formula; space group; system; lab value; functional; volume per atom [Å^3/atom]
Rb3TiS3Br; P21; treated as non-magnetic; -; r²SCAN+rVV10; 31.2
Cs-Hg-Ga-Sn compound CsHgGaSn; Pnma; -; -; r2SCAN meta-GGA; 37.9
iron cobalt hydride (Fe2Co2H); I4/mmm; -; -; r2SCAN meta-GGA; 9.7
rubidium sodium iridium oxide (Rb2NaIrO5); Fmm2; -; -; r2SCAN meta-GGA; 17.7
barium cadmium gallium silicide (Ba3CdGa2Si3); P-62m; -; -; r2SCAN meta-GGA; 27.9
Ca6AgAl; Pmn21; -; -; GGA-PBE; 34.7
Li-Ta-Ir-Al compound Li2TaIr4Al; P4/mmm; -; -; GGA-PBE; 13.8
Zr3Ti2Sb3As; P63/mcm; -; -; r2SCAN meta-GGA; 20.1
titanium indium lead nitride (Ti6InPbN); P4mm; -; -; DFT-LDA; 15.4
rubidium lithium dysprosium bromide (Rb2LiDyBr6); Fm-3m; -; Rb2LiDyBr6 (I4/mmm): volume = 32.70 Å³/atom (diffraction); r²SCAN+rVV10; 32.0
α-magnesium dihydride; P42/mnm; -; volume = 10.27 Å³/atom (diffraction); r²SCANh; 10.0
CsNa3Th2F12; R3; -; -; r2SCAN meta-GGA; 16.4
lithium manganese tin sulfide (LiMnSnS4); Imma; -; -; GGA-PBE; 19.8
holmium nickel germanide (HoNi2Ge2); I4/mmm; -; -; r2SCAN meta-GGA; 15.7
titanium niobium carbide (TiNbC2); R-3m; -; -; GGA-PBE; 10.7
SrMgSbF; P4/nmm; -; -; r2SCAN meta-GGA; 23.6
Li-Ca compound Li7Ca6; R-3m; -; -; r²SCAN+rVV10; 31.4
Lu-Co-Cu compound LuCo3Cu2; P6/mmm; -; -; r2SCAN meta-GGA; 13.6
Ruddlesden-Popper K3Cu2F7; -; -; volume = 14.77 Å³/atom (diffraction); r2SCAN meta-GGA; 14.2
potassium neodymium telluride (KNdTe4); P4/nbm; -; volume = 34.78 Å³/atom (diffraction); r²SCAN+rVV10; 34.8
Ta-Re-Ru compound Ta3ReRu2; P-3m1; -; -; GGA-PBE; 16.1
BaZr(BO3)2; R-3; -; BaZr(BO3)2 (R3c): volume = 13.07 Å³/atom (diffraction); r²SCANh; 13.1
AgPd2F6; P42/mnm; -; -; r2SCAN meta-GGA; 14.2
rock-salt ZrS; Fm-3m; -; ZrS (P4/nmm): volume = 19.88 Å³/atom (diffraction); r²SCAN+rVV10; 17.7
LiIrP; P4/nmm; -; -; r2SCAN meta-GGA; 15.1
cesium cadmium telluride (Cs2Cd3Te4); Ibam; -; volume = 37.08 Å³/atom (diffraction); r²SCAN+rVV10; 38.1
Hf2N2Se; P-3m1; -; -; r2SCAN meta-GGA; 15.0
Ra-Sr-Bi compound RaSr2Bi2; P-3m1; -; -; r²SCAN+rVV10; 45.7
Fr2SnAs2; Ibam; -; -; r²SCAN+rVV10; 40.7
LiFeP2S6; C2; -; -; r²SCAN+rVV10; 19.9
Li2CaPo2; P-3m1; -; -; GGA-PBE; 29.2
tantalum tungsten molybdenum nitride (Ta5W3Mo4N4); P4mm; -; -; GGA-PBE; 13.5